NiBi3 (Pnma): theory against experiment

### Band gap
| source | value | notes |
|---|---|---|
| PBEsol | 0.00 eV | calculated |
| HISS | 0.00 eV | calculated |
| r2SCAN+rVV10 | 0.00 eV | calculated |
| r2SCAN | 0.00 eV | calculated |
| HSE06 | 0.00 eV | calculated |
| revTPSS | 0.00 eV | calculated |
| LDA | 0.00 eV | calculated |
| expt. | 0 eV | orthorhombic, a metal, no gap |

### Density
| source | value | notes |
|---|---|---|
| r2SCAN+rVV10 | 10.9 g/cm³ | calculated |
| PBEsol | 11.2 g/cm³ | calculated |
| revTPSS | 11.14 g/cm³ | calculated |
| r2SCAN | 10.31 g/cm³ | calculated |
| expt. | 10.9 g/cm³ | single crystal, X-ray density, X-ray diffraction |

### Formation energy
| source | value | notes |
|---|---|---|
| revTPSS | -0.08 eV/atom | calculated |
| r2SCAN | 0.026 eV/atom | calculated |
| r2SCAN+rVV10 | 0.011 eV/atom | calculated |
| MACE-MPA-0 (machine-learned potential) | -0.052 eV/atom | calculated |
| expt. | -8.001 kJ/mol, or -0.02073 eV/atom | formation enthalpy, 298.15 K, solution calorimetry in liquid Bi |

### Debye temperature
| source | value | notes |
|---|---|---|
| r2SCAN+rVV10 | 126 K | calculated |
| expt. | 144 K | orthorhombic Pnma, calorimetric, specific heat |
| expt. | 128 K | from the low-temperature heat capacity, on a polycrystal |
| expt. | 127.8 K | orthorhombic, ceramic, calorimetric, low-temperature specific heat fit |